Calculated properties

Sc$_{2}$TeS (R3m), +2% (11$\bar{2}$0) biaxial strain, out-of-plane dimension fixed by HSE06 hybrid DFT → mean Fermi speed 3.217 10⁵ m/s, E$_{strain}$ 11.00 meV per atom, ⟨σ$_{∥}$⟩ (tension positive) 4.042 GPa
PdPt$_{2}$Te$_{3}$Se$_{3}$ (R3) by vdW-DF-cx → DOS within ~0.4 eV of E$_{F}$ 0.393 states/eV per atom
TiFeNiAl (F$\bar{4}$3m) by PBEsol+SOC → net magnetization 0.1 Bohr magnetons per atom
wurtzite GaSb (P6$_{3}$mc) by N12-SX → calculated bandgap energy 0.8 eV [experiment: GaSb (P63mc): band gap = 0.84 eV (nanostructure, monochromated valence EELS onset)]